{"compound": "TaSnSe₂", "space_group": "#187", "method": "N12", "calculated E_gap [eV]": 0.00}
{"compound": "La₃Te₂O", "space_group": "#12", "method": "DFT-PBEsol", "calculated E_gap [eV]": 0.00}
{"compound": "In₅P₂As₃", "space_group": "#8", "system": "under 3 GPa pressure", "method": "DFT-PBEsol", "calculated E_gap [eV]": 0.19, "expt.": "In5P2As3 (alloy, F-43m): band gap 0.79 eV (film, 77 K, photoluminescence)"}
{"compound": "TaPt", "space_group": "#63", "method": "SCAN", "calculated E_gap [eV]": 0.00, "expt.": "TaPt (phase not stated): band gap 0 eV (a metal, no gap)"}
{"compound": "ScAl4N5", "space_group": "I-4m2", "system": "-0.75% uniaxial strain along [100]", "method": "hybrid DFT (HSE06)", "calculated E_gap [eV]": 3.79, "expt.": "Sc0.20Al0.80N (wurtzite, P63mc): band gap 5.4 eV (film, optical absorption)"}
{"compound": "RuAl2", "space_group": "Fddd", "method": "rSCAN", "calculated E_gap [eV]": 0.20, "expt.": "band gap 0.3 eV (polycrystal, 95% dense, Arrhenius fit of resistivity above 500 K)"}
{"compound": "CuZnAl₄", "space_group": "#141", "method": "HISS", "calculated E_gap [eV]": 0.00}
{"compound": "SrPtAl", "space_group": "#189", "system": "in the unit cell of CaPtAl", "method": "rSCAN", "calculated E_gap [eV]": 0.00}
{"compound": "Li2GeO3", "space_group": "Cmc21", "method": "DSH", "calculated E_gap [eV]": 7.71, "expt.": "optical gap 6.0 eV"}
{"compound": "Ta₄Nb₂Mo₅W", "space_group": "#139", "method": "DFT (LDA)", "calculated E_gap [eV]": 0.00}
{"compound": "Lu₂CrO₆", "space_group": "#121", "system": "under +4.5% shear between [110] and [001]", "method": "DSH", "calculated E_gap [eV]": 4.82}
{"compound": "zinc-blende CdS", "space_group": "#216", "system": "under +1.5% shear between [110] and [001]", "method": "r2SCANh", "calculated E_gap [eV]": 2.08, "expt.": "unstrained CdS (zincblende, F-43m): band gap 2.53 eV (300 K, direct)"}
{"compound": "V₃MoS₅Se₃", "space_group": "#156", "method": "HISS", "calculated E_gap [eV]": 0.00}
{"compound": "BaSrCu2Ga2", "space_group": "P-3m1", "method": "hybrid DFT (HSE06)", "calculated E_gap [eV]": 0.00}
{"compound": "α-Ti", "space_group": "P63/mmc", "system": "-1% uniaxial strain along [0001]", "method": "DFT-PBEsol", "calculated E_gap [eV]": 0.00, "expt.": "unstrained Ti (P63/mmc): band gap 0 eV (a metal, no gap)"}
{"compound": "IrAg₇", "space_group": "#225", "system": "+3% (001) biaxial strain", "method": "hybrid DFT (HSE06)", "calculated E_gap [eV]": 0.00}
{"compound": "Ga2PBi", "space_group": "I-42d", "method": "hybrid DFT (HSE06)", "calculated E_gap [eV]": 0.42}
{"compound": "MgIrRhAl", "space_group": "#216", "method": "hybrid DFT (HSE06)", "calculated E_gap [eV]": 0.00}
{"compound": "Cs₂KPdCl₅F", "space_group": "#8", "method": "vdW-DF2", "calculated E_gap [eV]": 0.00}
{"compound": "HfSSe", "space_group": "#156", "system": "under 6 GPa pressure", "method": "PBEsol0", "calculated E_gap [eV]": 1.36}
{"compound": "AgCN", "space_group": "P6mm", "method": "GW (G₀W₀@r2SCAN)", "calculated E_gap [eV]": 2.82}
{"compound": "MgTa2O6", "space_group": "P42/mnm", "system": "+0.8% uniaxial strain along [110]", "method": "DFT (r2SCAN)", "calculated E_gap [eV]": 3.38, "expt.": "unstrained MgTa2O6 (P42/mnm): band gap 4.28 eV (absorption edge in optical transmission)"}
{"compound": "Sc₂In₃YN₆", "space_group": "#12", "method": "DFT (r2SCAN)", "calculated E_gap [eV]": 2.36}
{"compound": "SnTe₂", "space_group": "#43", "method": "DFT (r2SCAN)", "calculated E_gap [eV]": 1.18}